With PET-OMat-S (machine-learned potential), we obtain for Ti2GaP (Cmcm) an E_f of -0.79 eV/atom. Calculations on MnCd3Se4 (R3m) with r2SCAN meta-GGA (remark: not the ground state) yield an E_f of -0.80 eV/atom. Calculations on WTaHf2S4Se4 (C2/m) with HSE06+D3(BJ) yield an E_f of -1.15 eV/atom. Calculations on Nb2CaO6 (C2/m) with DFT (PBEsol) yield an E_f of -2.97 eV/atom. In the lab, Nb2CaO6 (Pbcn) shows a formation enthalpy of -3.068 eV/atom (powder, 298.15 K). With HSE06 hybrid DFT, we obtain for VWCSi (Pmm2) (remark: doubtful: it includes the strain energy of another functional's geometry) an E_f of -0.09 eV/atom. Calculations on InGa2PAs2 (Cm) with HSE06 hybrid DFT (remark: doubtful: it includes the strain energy of another functional's geometry) yield an E_f of -0.42 eV/atom. With BEEF-vdW, we obtain for TaSnZrSe4Te2 (Cm) an E_f of -0.66 eV/atom. With HSE06 hybrid DFT, we obtain for Ga2NiSe4 (I-4) (remark: doubtful: it includes the strain energy of another functional's geometry) an E_f of -0.61 eV/atom.